Simulation summary

With GGA-PBEsol, we obtain for WN (P63/mmc) a volume of 10.0 Å³ per atom. Experimentally, WN (P-6m2) has a volume of 10.23 Å³/atom (diffraction).
With mTASK, we obtain for GaCl$_2$ (Cm, monoclinic) a hole mass (harmonic mean over directions) of 0.882 m_e.
Calculations on Mg$_3$Pd$_4$Ga$_2$ (P$\bar{3}$m1, trigonal) (under biaxial strain of +1.2% in the (0001) plane) with HSE yield a density of states within about 0.2 eV of the Fermi level of 0.294 states/eV per atom and a mean in-plane stress, positive in tension of 2.492 GPa.
Calculations on scheelite-type SmAsO$_4$ (under biaxial strain of -0.8% in the (001) plane) with GGA-PBEsol yield a largest spin moment on one atom of 4.949 μB, an energy relative to the unstrained cell of 1.261 meV/atom and a mean in-plane stress, positive in tension of -2.123 GPa.
Calculations on VPd$_3$ (P6$_3$/mmc, hexagonal) with HSE yield a density of states within about 0.2 eV of the Fermi level of 0.500 states/eV per atom, a spin polarisation near the Fermi level of 50.61 % and a largest spin moment on one atom of 2.009 μB.
Calculations on MgSn$_2$Se$_3$ (Immm, orthorhombic) with PET-OMat-S (machine-learned potential) (remark: without LO-TO splitting) yield a highest zone-center phonon frequency of 202 cm⁻¹.
Calculations on ZnHfO$_3$ (R$\bar{3}$c, rhombohedral) with PBE0 yield a calculated smallest direct gap of 6.005 eV.
With HSE, we obtain for SrCuSF (P4/nmm, tetragonal) (under uniaxial strain of -1.2% in the [001] direction) a mean transverse strain of 0.325 %.
With PBEsol+DMFT, we obtain for IrCo$_4$Ni$_3$ (C2/m, monoclinic) a calculated band gap of 0.00 eV.
Calculations on CH6BF4N3 (R3m) with r²SCAN yield a mean electron effective mass of 2.27 electron masses.
Calculations on Sr$_3$Ag$_2$Zn$_2$Sb$_4$ (P$\bar{3}$m1, trigonal) with LDA yield a density of states within about 0.4 eV of the Fermi level of 0.112 states/eV per atom.
With LDA, we obtain for KAgCl3 (R-3c) a density of states within about 0.2 eV of the Fermi level of 0.268 states/eV per atom.
With r2SCAN+D3(BJ), we obtain for ZrICl (P1, triclinic) (P1 ordering) a formation energy of -1.60 eV per atom.
With HSE03, we obtain for A15 Cr$_3$Si a calculated band gap of 0.00 eV. Experimentally, it has a band gap of 0 eV (A15, metallic, no gap).
With r²SCAN, we obtain for Ir$_2$In$_5$ (C2/c, monoclinic) an elastic Debye temperature of 217.7 K.
With GGA-PBEsol, we obtain for LuSbO$_4$ (I4$_1$/a, tetragonal) a calculated smallest direct gap of 2.259 eV.
Calculations on In6PBi2Sb3 (Cm) with PET-OMat-S (machine-learned potential) (remark: without LO-TO splitting) yield a highest zone-center phonon frequency of 270 cm⁻¹.
With r²SCAN, we obtain for NiAl$_4$ (I4/m, tetragonal) (under biaxial strain of +1.2% in the (001) plane) a lattice constant a of 6.173 Å, a lattice constant c of 3.788 Å, a density of 3.833 g/cm³, a mean distance to the nearest neighbour of 2.677 Å, a shortest distance from Al to its first shell of neighbours of 2.671 Å and a longest distance from Al to its first shell of neighbours of 2.845 Å.
Calculations on L12-ordered AgCu$_3$ (fixed PdCu$_3$ cell) with GGA-PBEsol yield a longitudinal speed of sound in a polycrystal of 5.131 km/s, a transverse speed of sound in a polycrystal of 2.433 km/s and an elastic Debye temperature of 354.0 K.
Calculations on In$_2$SSe$_2$ (I4$_1$md, tetragonal) (under 2 GPa pressure) with SCAN yield an onset of strong absorption (10 per μm) of 3.017 eV, a reflectance at 589 nm of 20.14 %, a refractive index at 589 nm of 2.624, an extinction coefficient at 589 nm of 0.094, a refractive index at 193 nm of 1.813 and an extinction coefficient at 193 nm of 1.997.
With PBEsol+DMFT, we obtain for Ag$_2$Cu$_2$O$_3$ (I4$_1$/amd, tetragonal) (under 6 GPa pressure) a largest lasting moment of a d shell in the paramagnet of 0.815 μB and a largest instantaneous moment of a d shell of 0.934 μB.
With PET-OMat-S (machine-learned potential), we obtain for Mo$_5$CrN$_6$ (C2/m, monoclinic) a volume of 9.9 Å³ per atom.
Calculations on In$_2$GaS (Cmcm, orthorhombic) (under biaxial strain of -3% in the (010) plane) with HSE yield a density of states within about 0.2 eV of the Fermi level of 0.290 states/eV per atom and a mean in-plane stress, positive in tension of -3.092 GPa.
Calculations on Co$_5$In$_2$Ni (R3m, rhombohedral) (fixed Co$_5$Pd$_2$Ni cell) with WC yield a density of states within about 0.2 eV of the Fermi level of 0.967 states/eV per atom, a spin polarisation near the Fermi level of -56.96 % and a largest spin moment on one atom of 1.673 μB.